Calculated properties

compound; symmetry; system; method; calculated band gap [eV]; experiment
Ba3CaFe2O9; P-3m1; -; HSE06; 2.09; -
Mg2STe4Zn3; R3m; (11-20) plane strained biaxially by +1%; CAM-B3LYP; 4.47; -
CsTlO2; R-3m; -1.5% biaxial strain in the (0001) plane; HSE06; 2.25; -
Cu2CdPbS2Se2; C2; +2.4% shear strain between [010] and [100]; r2SCAN+SOC; 0.00; -
wurtzite GaN; P63mc; +2.4% uniaxial strain along [11-20], other dimensions held; HSE06; 3.03; unstrained GaN (wurtzite, P63mc): band gap 3.4 eV (optical)
AlCsSi; P63/mmc; -; rMGGAC; 0.58; -
ordered Sc0.75Al0.25N; Pm-3m; at p = 20 GPa; GW (G0W0 from HSE06); 1.58; -
ZrTi3N2; Amm2; -; HSE06; 0.00; -
Li3Na3Po2Te; Imm2; uniaxially strained by +1.5% along [001]; HSE06; 2.48; -
CeMgSn; I4/mmm; -; LDA+SOC; 0.00; -
AtH4N; Imm2; (001) plane strained biaxially by +1%; HSE06; 3.87; -
PbHfO3; R3m; -; WC; 2.96; PbHfO3 (perovskite, Pbam): band gap 3.4 eV (optical measurement)
AlAsIn4P4; Imm2; -; PBEsol; 0.70; -
Cd2STe3Zn2; C2; -; r2SCAN0; 2.62; -
Ga2BiSbO8; Immm; on the lattice of Al2BiSbO8; HISS+SOC; 3.76; -
Cd4HgMgSe5Te; Cm; -; HSE06; 1.28; -
Al4N3P; P-43m; -; HSE06; 0.57; -
stannite Cu2HgSe4Sn; -; +1.5% [001]/[110] shear strain; HSE06; 0.30; unstrained Cu2HgSe4Sn (tetragonal, I-42m): band gap 0.17 eV
Sr3SbBr3; Pm-3m; -; DD-r2SCANH; 2.92; -
MnPt; P4/mmm; -; WC; 0.00; band gap 0 eV (metallic, no gap)
CaMgO6WZn; R3; -; HSE06; 4.67; -
AsAuSr2; Fm-3m; -; LDA; 0.37; -
PSbSiZn; Cc; -; HSE06; 1.46; -
CInScTi2; P4/mmm; -; HISS+SOC; 0.00; -
Al2GaSb3; Imm2; -; HSE06; 1.40; -
Hg2Mg2S3Se; R3m; (11-20) plane strained biaxially by -3%; LDA; 0.20; -
LiNiSi2Y; I-4m2; -; optB86b-vdW; 0.00; -
LuBrI2; P21/m; +0.75% biaxial strain in the (010) plane; HSE06+D3(BJ); 3.32; -
Cs2Mg2S4Sr; C2/m; -; HSE06; 3.74; -
Au2GeS3TeZn; Cm; -; optPBE-vdW; 0.00; -
BaGa4O8Sr; P-31m; -; PBEsol; 2.78; -
AuH5Rb2; I4mm; (001) plane strained biaxially by +2.4%; HISS+SOC; 2.94; -